Compound	Space group	Case	Method	Remark	Result	measured
HfRh2Ga	I4/mmm	-	HISS	without LO-TO splitting	highest Γ-point phonon frequency 208 cm⁻¹	-
Cs2KLa3Te6	C2/m	-	r2SCAN	-	static dielectric constant κ 12.2	-
HfNi2Si2	I4/mmm	-	PET-OMAD-S (machine-learned potential)	-	K0 176 GPa	-
NaInRuH6	P312	-	HSE06	-	elastic modulus C33 42.17 GPa; elastic modulus C44 7.70 GPa; Poisson's ratio (Voigt–Reuss–Hill average) 0.319; aggregate compressional wave velocity VP 4.136 km/s; isotropic aggregate VS 2.132 km/s; elastic Debye temperature θD 317.3 K	-
Ga5NP3As	Imm2	-	PET-OMAD-S (machine-learned potential)	-	ΔHf -0.30 eV atom⁻¹	-
rubidium tellurite	P321	(0001) in-plane biaxial strain of -1.5%	PBEsol	-	average volume per atom 22.2 Å³/atom	unstrained Rb2TeO3 (C2/m): volume 22.73 Å³/atom (diffraction)
AlRhF6	R-3	-	PBEsol	-	average volume per atom 11.2 Å³/atom	-
ordered Mg0.5Cd0.5S0.25Te0.75	Cm	-	TM	-	average volume per atom 30.9 Å³/atom	-
Ir3Si	I4/mcm	-	HSE06	-	density of states within about 0.2 eV of the Fermi energy 0.402 states/eV per atom	-
SrMg6In2	P4/mmm	-	PET-OMat-S (machine-learned potential)	-	K0 33 GPa	-
ordered Cd0.8Zn0.2S0.4Te0.6	R3m	-	PBE0	-	average volume per atom 29.8 Å³/atom	-
BaAsF	Cmcm	-	HSE06	without LO-TO splitting	highest Γ-point phonon frequency 248 cm⁻¹	-
CsAgI2	P4/nmm	-	r2SCAN	-	average volume per atom 43.3 Å³/atom	-
LaAgPt2Tl2	Cccm	-	r2SCAN+SOC	-	density of states within about 0.4 eV of the Fermi energy 0.614 states/eV per atom	-
ordered Cd0.25Zn0.75S0.25Te0.75	R3m	-	PET-MAD-S 1.6 (machine-learned potential)	-	average volume per atom 27.6 Å³/atom	-
CuAu-I-type PtMn	-	(110) in-plane biaxial strain of +0.75%	TM	-	density of states within about 0.4 eV of the Fermi energy 0.469 states/eV per atom; max. atomic spin moment ms 3.769 μB	unstrained PtMn (P4/mmm): ordered moment 4.3 μB (powder, for Mn, 295 K, neutron diffraction)